First-principles data

TaMoAuPt (#47) by rev-vdW-DF2 -> mean atomic volume 16.2 A^3/atom
SiO2 (#62) by r²SCAN -> mean atomic volume 11.6 A^3/atom; vs measured: SiO2 (P3121): volume 12.58 Å³/atom (diffraction)
MgCd4S5 (#82) by r2SCAN+D4 -> mean atomic volume 24.5 A^3/atom
TaNb5V4 (#38) by HSE12 (remark: doubtful: it relaxed to a cell whose proportions differ from the given one's by over 8%) -> mean atomic volume 16.0 A^3/atom
BaMgPH (P3m1) by mBEEF -> mean atomic volume 21.6 A^3/atom
LiMgRhH6 (#216) by r2SCAN+SOC -> mean atomic volume 7.9 A^3/atom
tetragonal SrMoO4 by DFT-LDA -> mean atomic volume 13.7 A^3/atom; vs measured: volume 14.55 Å³/atom (diffraction)
Ta4SnC2As (#187) by DFT-LDA -> mean atomic volume 14.5 A^3/atom